Computed values

Formula & Symmetry & Case & Theory & Remark & Result & measured \\
\hline
selenium monosulfide & P1 & (010) in-plane biaxial strain of +3% & HSEsol & - & calculated smallest valence-to-conduction band gap at the same k-point 2.532 eV & - \\
ordered AlP$_{0.5}$As$_{0.5}$ & P$\bar{4}$m2 & - & MS0 & - & calculated smallest valence-to-conduction band gap at the same k-point 2.037 eV & - \\
zinc-blende GaAs & F-43m & +3.6% uniaxial strain along [111], other dimensions held & HSE06 & - & calculated smallest valence-to-conduction band gap at the same k-point 0.968 eV; strain energy 13.03 meV atom⁻¹; uniaxial normal stress (compression negative) 5.052 GPa & unstrained GaAs (zincblende, F-43m): band gap = 1.43 eV \\
GaAl2SbP2 & Cm & - & M08-HX & - & calculated smallest valence-to-conduction band gap at the same k-point 3.316 eV & - \\
Sc$_2$HgSe$_2$Te$_2$ & C2 & - & DD-r2SCANH & - & calculated smallest valence-to-conduction band gap at the same k-point 2.309 eV & - \\
AlPO4 & I-4 & - & HSE06 & - & calculated smallest valence-to-conduction band gap at the same k-point 7.659 eV & - \\
ZnHfN2 & I-42d & +2.4% biaxial strain in the (001) plane & QSGW & - & calculated smallest valence-to-conduction band gap at the same k-point 4.308 eV & - \\
SnMg$_2$GeAs$_4$ & I$\bar{4}$ & - & HSE06 & - & calculated smallest valence-to-conduction band gap at the same k-point 1.411 eV; hole eff. mass (directional harmonic avg.) 0.216 m₀ & - \\
Cd$_2$Na$_2$Cs$_2$Te$_3$Se & C2 & - & DD-RSH-CAM & - & calculated smallest valence-to-conduction band gap at the same k-point 2.580 eV & - \\
vanadium dioxyfluoride & Imma & keeping the TaO$_2$F lattice & HISS & - & calculated smallest valence-to-conduction band gap at the same k-point 1.458 eV & - \\
HgBeZnTe3 & P3m1 & - & HSE06 & - & calculated smallest valence-to-conduction band gap at the same k-point 1.437 eV; hole eff. mass (directional harmonic avg.) 0.252 m₀ & - \\
wurtz-kesterite copper zinc silicon sulfide & - & - & ωB97X & - & calculated smallest valence-to-conduction band gap at the same k-point 7.878 eV & Cu2ZnSiS4 (wurtz-stannite, Pmn21): smallest direct gap = 3.32 eV (300 K) \\
FeTiO$_3$ & R3c & - & HSE06 & doubtful & calculated smallest valence-to-conduction band gap at the same k-point 2.370 eV & - \\
AuC$_2$N$_3$ & Cmcm & - & r2SCAN+rVV10 & - & calculated smallest valence-to-conduction band gap at the same k-point 2.432 eV & - \\
TiSn3S5Se3 & R3m & - & HSE06 & - & calculated smallest valence-to-conduction band gap at the same k-point 1.022 eV; hole eff. mass (directional harmonic avg.) 0.668 m₀ & - \\
ordered In$_{0.4}$Al$_{0.6}$N & R$\bar{3}$m & - & HSE06 & - & calculated smallest valence-to-conduction band gap at the same k-point 3.626 eV & - \\
thallium(I) fluoride & P4/nmm & under 1 GPa & r2SCAN+rVV10 & - & calculated smallest valence-to-conduction band gap at the same k-point 3.210 eV & - \\
Al$_2$BaSe$_2$Te$_2$ & Cccm & under uniaxial strain of +2% in the [100] direction, other dimensions fixed & HSE06 & - & calculated smallest valence-to-conduction band gap at the same k-point 3.362 eV & - \\
ordered KCl$_{0.5}$Br$_{0.5}$ & R$\bar{3}$m & - & PBEsol & - & calculated smallest valence-to-conduction band gap at the same k-point 4.497 eV & - \\
OsRbCsO$_2$F$_4$ & Cm & (001) in-plane biaxial strain of +3% & B1WC & - & calculated smallest valence-to-conduction band gap at the same k-point 2.959 eV & - \\
Ga$_6$As$_5$Sb & P3m1 & - & M06-2X & - & calculated smallest valence-to-conduction band gap at the same k-point 3.172 eV & - \\
AuCa$_2$O$_2$Br & R$\bar{3}$m & - & HSE06 & - & calculated smallest valence-to-conduction band gap at the same k-point 4.128 eV & - \\
B2PAs & I-42d & -3% uniaxial strain along [110] & HSE06 & - & calculated smallest valence-to-conduction band gap at the same k-point 1.738 eV & - \\
Ga$_2$MgSiN$_4$ & I$\bar{4}$2m & under 6 GPa & GW (G0W0@r2SCAN) & - & calculated smallest valence-to-conduction band gap at the same k-point 5.058 eV & - \\
beta-vanadium(V) oxide & P2$_1$/m & (001) in-plane biaxial strain of -2.4% & DD-r2SCANH & - & calculated smallest valence-to-conduction band gap at the same k-point 3.492 eV & unstrained V2O5 (Pmmn): smallest direct gap = 2.3 eV (powder, diffuse reflectance) \\
BiSbV$_2$O$_8$ & P2 & - & LDA & - & calculated smallest valence-to-conduction band gap at the same k-point 2.536 eV & - \\
scheelite-type barium tungstate & I4$_1$/a & under 1.5 GPa & HSE03+SOC & - & calculated smallest valence-to-conduction band gap at the same k-point 6.075 eV & - \\
Cd2HgS2Se & Imm2 & - & HSE06 & - & calculated smallest valence-to-conduction band gap at the same k-point 1.207 eV & - \\
C$_4$O$_6$ & P2$_1$/c & under 4 GPa & HISS & - & calculated smallest valence-to-conduction band gap at the same k-point 5.942 eV & - \\
tetragonal PbTiO3 & P4mm & - & HSE06 & - & calculated smallest valence-to-conduction band gap at the same k-point 3.960 eV & - \\
AgHTe & P2$_1$/m & - & r2SCAN50+SOC & doubtful: it relaxed to a cell whose proportions differ from the given one's by over 8% & calculated smallest valence-to-conduction band gap at the same k-point 3.556 eV & - \\
Cd5SeTe4 & R3m & -3% biaxial strain in the (0001) plane, other dimensions held & r2SCAN0 & - & calculated smallest valence-to-conduction band gap at the same k-point 2.171 eV; strain energy 20.73 meV atom⁻¹; average in-plane normal stress (+ tensile, − compressive) -3.516 GPa & unstrained Cd5SeTe4 (alloy, F-43m): band gap = 1.43 eV (photoluminescence) \\